Ge7Si (space group Pmm2), +3% (100) biaxial strain by DFT (PBE) → theoretical bandgap energy 0.00 eV
Cs2Co2As2O7 (space group Cm) by PBE+U → magnetization M 0.00 μ_B/atom
Cs2ZrPCl (space group P-6m2) by DFT (PBEsol) → average volume per atom 38.9 A^3/atom
infinite-layer SrCuO2 (space group P4/mmm) by DFT (PBE) → single-crystal elastic constant C13 39.41 GPa, single-crystal elastic constant C33 168.1 GPa, single-crystal elastic constant C44 51.13 GPa, Poisson's ratio from the Hill-averaged bulk and shear moduli 0.249, vL (polycrystal) 5.981 km s⁻¹, shear sound speed (polycrystalline) 3.456 km s⁻¹
CuAu-ordered Ga2AsP, same cell size and shape as Al2AsP by PBE0 → theoretical bandgap energy 2.43 eV [expt.: unstrained Ga2AsP (alloy, F-43m): band gap = 2.0 eV (300 K)]
In5AlP6 (space group Cm), +3% uniaxial strain along [001], other dimensions held by DFT (r2SCAN) → theoretical bandgap energy 1.15 eV
MoSe2, sheet by HSE06@PBE → theoretical minimum direct energy gap 2.143 eV
Ag5Cl3I2 (space group Immm) by PET-OMat-S (machine-learned potential) → formation energy from the elements -0.45 eV/atom
AlGa3O6 (aluminum gallium oxide) (space group Cm) by DFT (PBE) → formation energy from the elements -2.10 eV/atom
silica (SiO2) (space group Cc) by HSE06@PBE → theoretical bandgap energy 7.42 eV [expt.: SiO2 (amorphous, fused silica): band gap = 9.0 eV (298 K)]
CdZnSeTe (space group R3m), -1.6% biaxial strain in the (0001) plane by PET-MAD-S 1.6 (machine-learned potential) (remark: without LO-TO splitting) → highest optical phonon frequency at Γ 206 cm⁻¹
TiHfSi4 (titanium hafnium silicide) (space group F222) by PET-OMAD-S (machine-learned potential) → lowest zone-center optical phonon frequency (negative if imaginary) 139.3 cm⁻¹